tetragonal NbPd$_{4}$ (space group I4/m), -1% biaxial strain in the (001) plane; PBEsol (remark: without LO-TO splitting); maximum zone-center phonon frequency (no LO-TO splitting): 206 cm-1
monoclinic Ag$_{3}$BiTe$_{4}$ (space group C2/m); LAK (remark: doubtful: it includes the strain energy of another functional's geometry); formation energy per atom: 0.0 eV/atom
KClF6 (space group R-3), +1.5% uniaxial strain along [11-20]; LDA; strain energy: 0.349 meV/atom; axial stress under uniaxial loading (tensile positive): 0.551 GPa
orthorhombic CsLuScF$_{7}$ (space group Amm2); PBEsol (remark: without LO-TO splitting); maximum zone-center phonon frequency (no LO-TO splitting): 506 cm-1
orthorhombic Ti$_{5}$Sn (space group Cmmm); LDA; density of states within about 0.2 eV of the Fermi energy: 1.261 states/eV per atom
hexagonal NaBC (space group P6$_{3}$/mmc), -3% biaxial strain in the (0001) plane; WC; calculated E$_{g}$: 0.4 eV
zinc-blende ZnSe (space group F-43m); optB88-vdW; volume per atom: 24 Å^3/atom; vs expt.: volume = 22.55 Å³/atom (diffraction)
trigonal HgGeSe (space group P3m1); PBEsol; Hill-averaged shear modulus G$_{H}$: 11.91 GPa; E$_{VRH}$: 31.20 GPa; c$_{11}$: 50.00 GPa; c$_{12}$: 8.30 GPa; c$_{13}$: 23.51 GPa; c$_{33}$: 35.52 GPa
CsNaS2 (space group Imm2); HSE06; volume per atom: 38 Å^3/atom
rhombohedral Ba$_{3}$Sc$_{4}$O$_{9}$ (space group R$\bar{3}$); HSE06 (remark: without LO-TO splitting); maximum zone-center phonon frequency (no LO-TO splitting): 729 cm-1
monoclinic CsGaTe$_{2}$ (space group C2); PET-OMAD-S (machine-learned potential); frequency of the lowest Γ-point optical mode (negative values denote imaginary frequencies): 17.37 cm-1
tetragonal MgGa$_{2}$Te$_{4}$ (space group I$\bar{4}$); rev-vdW-DF2; direction-averaged hole mass m$_{h}$ (harmonic mean): 0.278 mₑ